crystal & symmetry & case & theory & remark & highest phonon wavenumber at q = 0 (without LO–TO splitting) [cm⁻¹] & experiment \\
\hline
cubic cadmium(II) telluride & - & - & rSCAN & without LO-TO splitting & 136 & highest zone-centre phonon = 141 cm⁻¹ (Raman scattering) \\
Al5AsSb4 & P4/mmm & - & PET-OMAD-S (machine-learned potential) & without LO-TO splitting & 222 & - \\
BN & P-6m2 & +3% biaxial strain in the (0001) plane, other dimensions held & rev-vdW-DF2 & without LO-TO splitting & 1187 & unstrained BN (hexagonal layered (h-BN), P63/mmc): highest zone-centre phonon = 1365 cm⁻¹ (powder, Raman spectroscopy) \\
tetragonal ordered Mg$_{0.5}$Cd$_{0.5}$Te & P4/mmm & uniaxially strained by -0.5% along [001] & r²SCAN & without LO-TO splitting & 148 & - \\
tetragonal ordered Ga$_{0.875}$Al$_{0.125}$P & P-4m2 & with the lattice vectors of Ga$_7$AlAs$_8$ & GGA-PBEsol & without LO-TO splitting & 407 & - \\
CuIn2PS2 & I-4m2 & - & PBE+D3(BJ) & doubtful: differences from other cells or methods may come from unequal k-meshes, smearings or other settings; without LO-TO splitting & 328 & - \\
orthorhombic WO$_3$ (tungstic oxide) & Cmcm & sheared by +4.5% between the [001] and [100] axes & MACE-MPA-0 (machine-learned potential) & without LO-TO splitting & 868 & - \\
trigonal ordered Ga$_{0.5}$Al$_{0.5}$P & P3m1 & at 1 gigapascals & GGA-PBEsol & without LO-TO splitting & 444 & - \\
MgSnN2 & P3m1 & on the lattice of MgGeN2 & GGA-PBE & without LO-TO splitting & 743 & - \\
diamond-cubic germanium & Fd-3m & - & r²SCAN & without LO-TO splitting & 298 & highest zone-centre phonon = 300 cm⁻¹ (at room temperature, by Raman spectroscopy, on intrinsic Ge) \\
6H-ZnS & P63mc & - & SevenNet-l3i5+D3(BJ) (machine-learned potential) & without LO-TO splitting & 328 & ZnS (F-43m): highest zone-centre phonon = 277 cm⁻¹ (Raman scattering at room temperature) \\
monoclinic ClNaO$_3$ & P2$_1$/m & - & PBEsol+D3 & without LO-TO splitting & 952 & ClNaO3 (P213): highest zone-centre phonon = 984 cm⁻¹ (Raman) \\
Mg3CdZn2O6 & P3m1 & - & MACE-MPA-0+D3(BJ) (machine-learned potential) & without LO-TO splitting & 602 & - \\
CsCl-type AgY & - & - & optB88-vdW & without LO-TO splitting & 118 & - \\
zinc-blende aluminium antimonide & - & with the lattice vectors of GaSb & PBE+D3 & without LO-TO splitting & 313 & unstrained AlSb (F-43m): highest zone-centre phonon = 319 cm⁻¹ (infrared reststrahlen reflectivity) \\
LaOs4Bi12 & Im-3 & - & PET-MAD-S 1.6 (machine-learned potential) & without LO-TO splitting & 171 & - \\
tetragonal strontium acetylide & I4/mmm & uniaxially strained by -1.5% along [110] & r²SCAN & without LO-TO splitting & 1907 & unstrained SrC2 (I4/mmm): highest zone-centre phonon = 1850 cm⁻¹ (powder) \\
orthorhombic CsO (caesium peroxide) & Immm & with the lattice vectors of RbO & SevenNet-l3i5 (machine-learned potential) & without LO-TO splitting & 880 & unstrained CsO (Immm): highest zone-centre phonon = 742.5 cm⁻¹ (powder, Raman) \\
tetragonal As$_2$In$_3$Sb & I-4m2 & - & MACE-MPA-0 (machine-learned potential) & without LO-TO splitting & 201 & - \\
B2 RuAl & Pm-3m & +1.2% uniaxial strain along [110] & GGA-PBE & without LO-TO splitting & 314 & - \\
tetragonal ordered AlAs$_{0.5}$Sb$_{0.5}$ & P-4m2 & - & DFT-LDA & without LO-TO splitting & 362 & - \\
HfGe & P-3m1 & - & PET-MAD-S 1.6 (machine-learned potential) & without LO-TO splitting & 236 & - \\
trigonal ordered Ge$_{0.625}$Si$_{0.375}$ & P3m1 & - & GGA-PBE & without LO-TO splitting & 459 & - \\
trigonal In$_4$Te$_2$SeS & No. 156 & -3% biaxial strain in the (0001) plane & r2SCAN+D3(BJ) & without LO-TO splitting & 260 & - \\